Computed values

## Na2NiO2 in Immm, +3% uniaxial strain along [100], other dimensions held
PET-MAD-S 1.6 (machine-learned potential) results
minimum optical phonon frequency ω_min at the Γ point (imaginary modes negative): 145.9 cm-1

## Ni5Sr in P6/mmm, No. 191
DFT (LDA) results
density of electronic states g(E) within roughly 0.2 eV on either side of the Fermi level: 1.420 states/eV per atom
highest spin moment of any atom: 0.000 μ_B

## AsGaInP in P3m1, No. 156
PBEsol+D3 results
volume per atom: 23.8 Å³ per atom

## Cu4Ni in R-3m, No. 166
MACE-MPA-0 (machine-learned potential) results
volume per atom: 11.8 Å³ per atom

## CrFeBAs in Pmn21
DFT (PBE) results
volume per atom: 11.4 Å³ per atom

## CaO2Pd in P4/mmm, No. 123
DFT (LDA) results
formation enthalpy: -2.04 eV per atom

## Zn4SnSiO8 in I-4
DFT (PBE) results
remark: doubtful: it includes the strain energy of another functional's geometry
formation enthalpy: -1.68 eV per atom

## Sb4Se3Te3, free-standing 2D crystal, -1.5% in-plane biaxial strain
HSE06@PBE results
calculated bandgap energy: 0.57 eV

## GeSi3Ti2 in C222, No. 21
LDA (VWN) results
density of electronic states g(E) within roughly 0.4 eV on either side of the Fermi level: 0.374 states/eV per atom

## Al3PAs2 in Imm2
PET-OMAD-S (machine-learned potential) results
isotropic shear modulus μ (Hill approximation): 37.46 GPa
Young's modulus (Voigt–Reuss–Hill average): 95.79 GPa
isotropic Poisson ratio (VRH): 0.279
HV (empirical estimate): 5.656 GPa
speed of sound (longitudinal, polycrystalline): 6.093 km/s
vt (polycrystal): 3.375 km/s

## ScGaGeSiO7 in P1
DFT (PBEsol) results
remark: doubtful
harmonic mean of the directional hole effective masses: 2.934 m_e

## B2 CoFe in Pm-3m
DFT (PBEsol) results
volume per atom: 11.0 Å³ per atom
measured: volume 11.66 Å³/atom (diffraction)

## AsInMn3Ti3 in Amm2, No. 38
PET-OMat-S (machine-learned potential) results
volume per atom: 15.4 Å³ per atom

## BaO6PbTi2 in Pmm2, No. 25
DFT (PBE) results
remark: doubtful
harmonic mean of the directional hole effective masses: 0.911 m_e

## AgCl2Li in R-3m, No. 166
PBE+D3 results
harmonic mean of the directional hole effective masses: 1.022 m_e

## Pb2SeTe in R-3m, No. 166, -0.5% (0001) biaxial strain
PET-OMat-S (machine-learned potential) results
strain-induced change in total energy: 0.235 meV/atom
mean in-plane stress σ∥ (positive = tensile): -0.238 GPa

## BiCl4Li in C2/m, No. 12
MACE-MPA-0+D3(BJ) (machine-learned potential) results
formation enthalpy: -1.46 eV per atom

## GaIn3O6 in Pm, No. 6, under uniaxial strain of +3% in the [100] direction
mBJ results
remark: doubtful
harmonic mean of the directional hole effective masses: 2.259 m_e

## AsB2N in P-4m2, No. 115
DFT (PBE) results
mass density: 4.744 g/cm³
average distance from each atom to its closest neighbor: 1.788 Å
a-axis length: 2.998 Å
unit-cell edge length c: 4.306 Å
⟨dNN⟩ (As site, 4-fold coordination): 1.990 Å

## tetragonal barium titanate, +0.5% (100) biaxial strain
r²SCAN+SOC results
volume per atom: 13.1 Å³ per atom
measured: unstrained BaTiO3 (P4mm): volume 12.86 Å³/atom (diffraction)

## GeSi7Sn2 in Cm, No. 8
DFT (PBE) results
volume per atom: 23.4 Å³ per atom

## Ag6Al3Au5 in P3m1, No. 156
DFT (PBEsol) results
density of electronic states g(E) within roughly 0.4 eV on either side of the Fermi level: 0.260 states/eV per atom

## Al2Ga2InN5 in R3m, No. 160
DFT (PBEsol) results
harmonic mean of the directional hole effective masses: 0.608 m_e

## MgGeN2 (magnesium germanium nitride) in P3m1, No. 156, +2% (0001) biaxial strain
DFT (PBEsol) results
a-axis length: 3.273 Å
unit-cell edge length c: 5.316 Å
mass density: 4.206 g/cm³
average distance from each atom to its closest neighbor: 1.890 Å
shortest Ge–neighbor distance in the first coordination shell: 1.765 Å
maximum first-shell Ge–neighbour separation r_max: 1.765 Å
measured: unstrained MgGeN2 (Pna21): density 4.41 g/cm³ (X-ray density, X-ray powder diffraction)

## AlCu in P4/mmm, No. 123
PBE+rVV10L results
density of electronic states g(E) within roughly 0.2 eV on either side of the Fermi level: 0.338 states/eV per atom
mean magnitude of the group velocity on the Fermi surface: 9.553 10⁵ m/s

## Br4LiSb, free-standing 2D crystal
DFT (LDA) results
remark: doubtful
harmonic mean of the directional hole effective masses: 0.989 m_e

## Al4OsRu in C2/m, No. 12, +3.6% shear deformation between [010] and [100]
DFT (PBEsol) results
minimum optical phonon frequency ω_min at the Γ point (imaginary modes negative): 129.9 cm-1

## AsNb3P3Ta in Cm, No. 8, +1% (001) biaxial strain
DFT (PBEsol) results
maximum first-shell Ta–neighbour separation r_max: 2.603 Å
relative change in the (001) interplanar spacing: -0.818 %

## InN5Sc2Y2 in Immm, No. 71
PET-MAD-S 1.6 (machine-learned potential) results
bulk modulus B0: 170 GPa

## AlCu2GaS4 in I-4, No. 82
PBEsol+D3 results
calculated bandgap energy: 1.57 eV

## L12 Cu3Pd in Pm-3m, No. 221, starting from the Pm-3m structure
MEAM (force field) results
E − E(P4/mmm, form 1): 3.33 meV/atom

## Mo3Ta in P4/mmm, No. 123
DFT (PBEsol) results
formation enthalpy: -0.13 eV per atom